Calculated properties

Calculations on tetragonal Ni3Pt4Cu in P4/mmm with MACE-MPA-0 (machine-learned potential) yield a c44 of 103.4 GPa, a Poisson's ratio νH in the Hill approximation of 0.330, a polycrystalline longitudinal elastic wave velocity vl of 4.462 km/s, a polycrystalline transverse sound velocity of 2.248 km/s and a Debye temperature (elastic) of 314.9 K.
Calculations on tetragonal Rb4HfSe4 in I-42m (+2.25% (001) biaxial strain, out-of-plane dimension fixed) with MGGAC yield a calculated bandgap energy of 3.23 eV.
Calculations on tetragonal Sr2LuO3F in P4/nmm with DFT-PBEsol yield a heat of formation of -3.24 eV atom⁻¹.
Calculations on orthorhombic Rb2Ag2ZrSe4 in C222 with DFT-r2SCAN (remark: doubtful) yield a directionally averaged hole effective mass (harmonic mean) of 0.771 m_0.
Calculations on trigonal Ti6PdSn in P-3 with PET-OMat-S (machine-learned potential) yield a polycrystalline transverse sound velocity of 2.918 km/s and a Debye temperature (elastic) of 377.2 K.
Calculations on CuF2 in Pa-3 with DFT-r2SCAN yield a calculated bandgap energy of 0.00 eV.
With v2-sregTM, we obtain for BaIrSiO6 in P312 (+6.75% shear strain between [0001] and [11-20]) a calculated bandgap energy of 0.00 eV.
Calculations on EuAgSF in P4/nmm with PBEsol+SOC (remark: doubtful: the average over energy may be far from the value at the Fermi level itself, and can even change the other way) yield a density of states within about 0.2 eV of the Fermi energy of 1.406 states/eV per atom.
Calculations on rhombohedral carbon disulfide (CS2) in R-3c with MACE-MPA-0+D3(BJ) (machine-learned potential) (remark: doubtful: it relaxed to a cell whose proportions differ from the given one's by over 8%) yield a heat of formation of 0.20 eV atom⁻¹.
Calculations on cubic AsTe in Fm-3m (uniaxial strain ∥ [001]: +1%) with DFT-HSE06 yield an average volume per atom of 25.3 Å³/atom.
Calculations on cubic KBa2O6Br in Fm-3m with DFT-PBEsol yield a lowest Γ-point phonon frequency excluding acoustic modes (imaginary reported as negative) of -57.39 cm⁻¹, an ε∞ (isotropic average) of 3.897, an isotropically averaged refractive index n(λ → ∞) of 1.974 and a ne − no of 0.000.
With DFT-PBEsol, we obtain for wolframite-type gallium tantalate (+2% (010) biaxial strain) an average volume per atom of 10.8 Å³/atom.
Calculations on tetragonal BaSr2MgSb2O in I4mm with TASK yield an average electron effective mass of 0.42 m_0.
Calculations on rhombohedral HfV3C3Si in R3m with DFT-r2SCAN yield a density of states within about 0.2 eV of the Fermi energy of 0.634 states/eV per atom.
With DFT-PBEsol, we obtain for tetragonal AgCu2AsSe4 in P-42m an average volume per atom of 19.9 Å³/atom.
With DFT-PBEsol, we obtain for tetragonal Ti2WMn3 in P4/mmm a net magnetic moment μ of 0.08 μB per atom.
Calculations on rhombohedral CdWF6 in R-3 with DFT-HSE06 yield a calculated bandgap energy of 0.86 eV.
With DFT-PBEsol, we obtain for tetragonal Cs2NaNbOH5 in I4mm a calculated bandgap energy of 0.00 eV.
Calculations on Ca2PdH4 in I4/mmm with SOGGA11 yield a directionally averaged hole effective mass (harmonic mean) of 0.960 m_0, a polycrystalline shear modulus in the Voigt-Reuss-Hill approximation of 29.49 GPa, an isotropic Young's modulus in the Voigt–Reuss–Hill (VRH) scheme of 71.35 GPa, a c11 of 86.75 GPa and a c12 of 12.21 GPa.
With PET-OMAD-S+D3(BJ) (machine-learned potential), we obtain for delafossite CuAlO2 in R-3m (+2% uniaxial strain along [1-100]) an average volume per atom of 9.8 Å³/atom. In the lab, unstrained CuAlO2 (R-3m) shows a volume of 10.04 Å³/atom (diffraction).
Calculations on CaNiO2 in P4/mmm with DFT-r2SCAN yield a density of states within about 0.2 eV of the Fermi energy of 0.480 states/eV per atom, a Fermi velocity averaged over the Fermi surface of 2.477 10⁵ m/s, a degree of spin polarisation around EF of -56.57 % and a maximum atom-resolved spin moment of 0.550 μ_B.
Calculations on NbRuCo4 in F-43m with rMS-RPBEl yield a density of states within about 0.2 eV of the Fermi energy of 0.952 states/eV per atom, a degree of spin polarisation around EF of -46.88 % and a maximum atom-resolved spin moment of 1.684 μ_B.
Calculations on Nb2GaAl3 in R-3m with AM05 yield a heat of formation of -0.28 eV atom⁻¹.
Calculations on orthorhombic Cu2TiSe2Te in Imm2 (+3% (001) biaxial strain) with SevenNet-0 (machine-learned potential) yield an average volume per atom of 24.6 Å³/atom.